DFT results

crystal  symmetry  system  method  remark  computed direct gap Eg,dir [eV]  experiment
Hg2SeTe  P3m1  (11-20) facet, slab thickness = 8.9 Å  LDA  -  0.731  -
In2SeS  P-3m1  sheet, 1 layer  PBE+D3(BJ)  -  1.804  -
AsGa3P2  P3m1  (11-20) facet, slab thickness = 3.9 Å  HSE06@PBE  -  2.700  -
rock-salt RbF  Fm-3m  -  SCAN  -  6.388  band gap 10.3 eV
Si3Sn  C2/m  (110) facet, hydrogen-terminated film, 11.6 Å thick  r²SCAN  -  2.086  -
hafnium titanate (HfTiO4)  C2  (100) facet, slab thickness = 7.3 Å  HSEsol  -  4.692  -
Au2Br3Cl3Cs2  Fmm2  (110) facet, slab thickness = 8.0 Å  HSE06@PBE  doubtful: the k-mesh, or the interpolation on it, may be too coarse  2.412  -
Ga2Ge2O7  C2/c  (001) facet, slab thickness = 4.6 Å  HSE06@PBE  -  4.503  -
HZO (HfZrO4)  P21/m  -  LAK  -  4.971  -
CdO6Sn5  Pm  two-dimensional (2D) nanosheet, 1L  PBE+D3(BJ)  -  1.555  -
Pt2Se3Te  P3m1  two-dimensional (2D) nanosheet, 1L  PBE+D3(BJ)  doubtful: the gap is so narrow that the bands may be crossed or inverted  0.652  -
In4Te2SeS  Pm  sheet, 2 layers  HSE06@PBE  -  1.549  -
rock salt yttrium nitride  Fm-3m  (110) facet, slab thickness = 6.9 Å  HSE06@PBE  -  1.919  bulk YN (Fm-3m): smallest direct gap 1.45 eV (powder, optical absorption edge)
Sb2S3  R-3m  sheet, 3 layers  HSE06  -  0.731  bulk Sb2S3 (Pnma): smallest direct gap 1.72 eV (single crystal, direct, optical absorption)
Li4NH  I41/a  (001) surface, 9.8 Å film  PBE0@PBE  -  2.767  -
Al2InP3  P3m1  (11-20) facet, slab thickness = 6.0 Å  PBE0@PBE  -  2.048  -
low cristobalite (silica)  -  (001) facet, slab thickness = 7.1 Å  HSE06  -  5.189  bulk SiO2 (P42/mnm): optical gap 8.75 eV (single crystal, 290 K, optical absorption threshold)
Ge2SSe  P21/m  -  optB88-vdW  -  1.120  Ge2SSe (alloy, Pnma): smallest direct gap 1.38 eV (polarised absorption and photoreflectance)
GeO4Si  P21/c  (010) facet, slab thickness = 8.7 Å  PBEsol  -  2.631  -
Ga2SSe  R3m  two-dimensional (2D) nanosheet, 1L  PBE+D3(BJ)  -  2.217  -
CuPt-ordered AsIn2P  -  (11-20) facet, slab thickness = 8.4 Å  PBEsol  -  1.054  -
indium nitride (InN)  -  (10-10) facet, slab thickness = 6.2 Å  HSE06  -  1.316  bulk InN (P63mc): band gap 0.7 eV (300 K, direct)
scandium aluminate (ScAlO3)  R3c  -  PBE  -  4.870  -
rock salt strontium selenide  Fm-3m  (110) facet, slab thickness = 11.0 Å  HSE06@PBE  -  2.590  bulk SrSe (NaCl structure, Fm-3m): smallest direct gap 4.47 eV (2 K, at X)